DFT results

[r2SCAN+rVV10] BeHg₃Se₄ (P4̄3m, no. 215), (210) surface plane: surface energy = 0.36 J/m²
[r2SCAN] RhPdO₂ delafossite: calculated band gap = 0.00 eV [experiment: band gap = 0 eV (metallic, no gap)]
[r2SCAN] ThCu2Si2 (I4/mmm), (116) surface: surface energy = 1.53 J/m²
[r2SCAN] CuNiSc (Imma, no. 74), (121) surface plane, non-spin-polarized: work function = 3.87 eV
[r2SCAN] Co₅Fe (P3̄m1, no. 164): mean surface energy of the equilibrium shape = 2.59 J/m², flatness of the equilibrium shape = 1.001, elongation of the equilibrium shape = 1, sphericity of the equilibrium shape = 0.96, formation energy of a 5 nm particle = 0.160 eV per atom
[r2SCAN+rVV10] NbON (I41md): energy of formation = -1.94 eV per atom
[r2SCAN] Co₅Fe₂ (C2/m, no. 12): mean energy of a set of vacancies = 1.77 eV
[r2SCAN] Sn₆Ru₄Ba (I4̄2m, no. 121): shear modulus = 60 GPa, Young's modulus = 152 GPa
[r2SCAN+rVV10] CaB₂C₆ (Cmmm, no. 65): calculated band gap = 0.00 eV
[a learned potential, on slabs that it relaxed and DFT didn't] Hg₃Cs₂Se₄ (Ibam, no. 72): mean surface energy of the equilibrium shape, from slabs that a learned potential relaxed and DFT didn't = 0.30 J/m², share of the equilibrium shape on its main form of face, from slabs that a learned potential relaxed and DFT didn't = 39 %, flatness of the equilibrium shape, from slabs that a learned potential relaxed and DFT didn't = 1.19, elongation of the equilibrium shape, from slabs that a learned potential relaxed and DFT didn't = 1.236, sphericity of the equilibrium shape, from slabs that a learned potential relaxed and DFT didn't = 0.94
[r2SCAN] Mn₄Ge (I4/m, no. 87): volume = 14.2 Å³ per atom
[r2SCAN] Zr₂Ca₃O₇ (Cmc2₁, no. 36): depth of the self-trapped electron's level = 0.91 eV, electron self-trapping energy = 0.18 eV, self-trapping energy of an electron on a metal or metalloid = 0.18 eV
[r2SCAN+U] W₂CuLi₂O₈ (P1̄, no. 2): shear modulus = 53 GPa, Young's modulus = 134 GPa
[r2SCAN] In2AsS (P4/mmm), (110) surface: work function = 4.12 eV
[r2SCAN+rVV10, without spin-orbit coupling, at 300 K] TiMgN₂ (R3̄m, no. 166): density-of-states mass of the electrons = 1.28 mₑ, density-of-states mass of the holes = 0.99 mₑ
[HSE06] Ge₅Te₆ (C2/m, no. 12): calculated band gap = 0.29 eV
[r2SCAN] V4AlC3 MAX phase (P63/mmc): energy of formation = -0.61 eV per atom
[r2SCAN] CoMgGe (P4/nmm, no. 129): shear modulus = 57 GPa, Young's modulus = 141 GPa
[r2SCAN] Be₄Ti (I4/mmm, no. 139), (102) surface plane (remark: perhaps lowered by a distortion): surface energy = 2.50 J/m²
[r2SCAN] Ga₁₅TlGe₈S₈ (C2, no. 5), (203̄) surface plane (remark: may be polar): surface energy = 0.70 J/m²
[HSE06+D3] In₂CuAgTe₄ (I4̄, no. 82): calculated band gap = 1.14 eV
[r2SCAN+rVV10] Nb3Te2 (I4/mmm): elongation of the equilibrium shape = 1, flatness of the equilibrium shape = 3.75, share of the equilibrium shape on its main form of face = 64 %, mean surface energy of the equilibrium shape = 0.51 J/m², formation energy of a 5 nm particle = -0.298 eV per atom, sphericity of the equilibrium shape = 0.71
[HSE06] MgP₂N₄ (I4̄, no. 82): calculated band gap = 5.44 eV
[r2SCAN] Zn₇Ni₅Y (Imm2, no. 44): bulk modulus = 132 GPa
[r2SCAN] AlIn₃O₆ (R3̄, no. 148): energy of formation = -2.19 eV per atom
[r2SCAN+rVV10] BeIn2Se4 (I-42m), (103) surface: surface energy = 0.55 J/m²
[HSE06+D3] Bi₂Pb₂Se₅ (P3̄m1, no. 164): net moment = 0.00 μB per atom
[r2SCAN+U] Mo₇SnCr₈F₄₈ (R3̄, no. 148): density = 4.22 g/cm³, energy above competing phases = 17 meV/atom
[r2SCAN] kappa-phase FeW₄Hf₉ (remark: the magnetic order is undecided): largest atomic moment = 1.29 μB, magnetisation = 0.00 T, size of the spin polarisation at Fermi level = 0.00 %, lead of parallel spins over the best other order = -2 meV per magnetic atom
[r2SCAN] ZrSi₂ (Cmcm, no. 63), (021) surface plane (remark: on (021), next to Si and Zr): barrier to splitting adsorbed H2 in r2SCAN = 0.34 eV, barrier to splitting gaseous H2 in r2SCAN = 0.255 eV, energy of H2's fragments side by side in r2SCAN = -0.07 eV, transition-state energy for splitting H2 in r2SCAN = 0.26 eV
[r2SCAN+rVV10] Sc₁₀Ge₃Te₃ (P6̄2m, no. 189), face: (0 0 1), rich: Ge: surface energy of the lowest termination of (001) at the Ge-rich limit = 0.55 J/m², work function of the lowest termination of (001) at the Ge-rich limit = 3.46 eV
[optB86b-vdW] AcH₃ (Fm3̄m, no. 225): net moment = 0.00 μB per atom